{"compound": "Ca1 Ga4 O7", "space_group": "C2/c", "system": "uniaxial strain ∥ [010]: +1%", "method": "GLLB-SC", "calculated E_gap [eV]": 5.3}
{"compound": "Cd1 Hg2 Mg1 S4", "space_group": "P3m1", "system": "at the lattice parameters of MgCdHg2Se4", "method": "PBEsol", "remark": "doubtful: the gap is so narrow that the bands may be crossed or inverted", "calculated E_gap [eV]": 0.0}
{"compound": "Nb2 Pt1 V2", "space_group": "Cm", "method": "r2SCAN", "calculated E_gap [eV]": 0.0}
{"compound": "O6 Ru1 Sn1 Sr2", "space_group": "P4/mmm", "method": "HSE06", "calculated E_gap [eV]": 0.0}
{"compound": "Ta3 Ti2 W3", "space_group": "Immm", "method": "r²SCAN+SOC", "calculated E_gap [eV]": 0.0}
{"compound": "Mg4 O8 Ti1 Zr1", "space_group": "P-1", "method": "PBEsol", "calculated E_gap [eV]": 3.0}
{"compound": "Mg4 Pb1 S3 Se2", "space_group": "Imm2", "method": "HSE06", "calculated E_gap [eV]": 2.2}
{"compound": "Al2 As3 In4 Sb3", "space_group": "P3m1", "method": "mBEEF", "calculated E_gap [eV]": 0.0}
{"compound": "Al1 Fe6 Ga1 Si4", "space_group": "P6/mmm", "method": "HISS", "calculated E_gap [eV]": 0.0}
{"compound": "Hf1 S1 Se2 Te1 Ti1", "space_group": "Pm", "method": "SCAN+rVV10", "calculated E_gap [eV]": 0.0}
{"compound": "F3 Ge3 O4 P1", "space_group": "R3", "method": "r2SCAN", "calculated E_gap [eV]": 4.8}
{"compound": "As1 In3 P1 Sb1", "space_group": "Pm", "system": "biaxially strained by +2% in the (001) plane", "method": "r2SCAN", "calculated E_gap [eV]": 0.0}
{"compound": "Hg1 N6", "space_group": "P2_1/c", "method": "PBEsol+D3(BJ)", "calculated E_gap [eV]": 2.5}
{"compound": "Cu3 Se2 Tl1", "space_group": "C2/m", "system": "ε_biax = +3% in the (001) plane, all other strains zero", "method": "HSE06", "calculated E_gap [eV]": 1.2}
{"compound": "Cu2 S4 Sn1 Zn1", "space_group": "I-4", "system": "-3.6% strain along the [110] axis, no transverse cell relaxation", "method": "revM06", "calculated E_gap [eV]": 3.2}
{"compound": "Na2GeI4", "space_group": "I4/mmm", "method": "PBEsol", "calculated E_gap [eV]": 0.8}
{"compound": "K3AsS4", "space_group": "I-42m", "method": "TASK", "calculated E_gap [eV]": 3.3}
{"compound": "post-perovskite MgGeO3", "system": "biaxially strained by +1% in the (100) plane", "lab value": "unstrained MgGeO3 (Pbca): optical gap 5.68 eV (polycrystal, 295 K, diffuse reflectance)", "method": "GLLB-SC", "calculated E_gap [eV]": 5.2}
{"compound": "Ag1 Al1 Pd1 Zn1", "space_group": "P4_2/mmc", "method": "HSE06", "calculated E_gap [eV]": 0.0}
{"compound": "Ni5 Pd1", "space_group": "C2/m", "method": "vdW-DF2", "calculated E_gap [eV]": 0.0}
{"compound": "A15 Mo3Al", "space_group": "Pm-3n", "system": "-1% uniaxial strain along [111]", "lab value": "unstrained Mo3Al (Pm-3n): band gap 0 eV (a metal, no gap)", "method": "SG4", "calculated E_gap [eV]": 0.0}
{"compound": "Nb3 O6 Pb1", "space_group": "P6_322", "method": "MS-B86bl", "calculated E_gap [eV]": 0.0}
{"compound": "B3 BeS", "lab value": "band gap 5.5 eV", "method": "PBEsol", "calculated E_gap [eV]": 2.9}
{"compound": "Cu3 Se2", "space_group": "R32", "system": "biaxially strained by +1.2% in the (0001) plane", "method": "HSE12s", "calculated E_gap [eV]": 0.0}
{"compound": "Cs1 La1 Se1 Te1", "space_group": "R3m", "system": "at the lattice parameters of CsLaSTe", "method": "HSE06", "calculated E_gap [eV]": 2.3}
{"compound": "As3 B2 Ga2 Sb1", "space_group": "P3m1", "system": "biaxially strained by -1% in the (10-10) plane", "method": "r2SCAN", "calculated E_gap [eV]": 0.0}
{"compound": "Sb4 Se7 Si1", "space_group": "P-3m1", "method": "r²SCANh", "remark": "doubtful", "calculated E_gap [eV]": 0.4}
{"compound": "double perovskite LiBa2O6I", "method": "HSE06", "calculated E_gap [eV]": 4.4}
{"compound": "Hf3 Pt1 S7 Se1", "space_group": "P3m1", "method": "DSH", "calculated E_gap [eV]": 1.2}
{"compound": "B1 Cl4 Na1", "space_group": "Cmcm", "method": "HSE06@PBE", "calculated E_gap [eV]": 7.0}
{"compound": "In2 S5 Zn2", "space_group": "R3m", "lab value": "band gap 2.62 eV (IIIa, 300 K, direct, E perpendicular to c, reflection)", "method": "HSE06+D3", "calculated E_gap [eV]": 1.0}
{"compound": "S6 Se1 Ta2 Te1 Zr2", "space_group": "Cm", "system": "at the lattice parameters of Ta2Pt2S6TeSe", "method": "HSE06", "calculated E_gap [eV]": 0.0}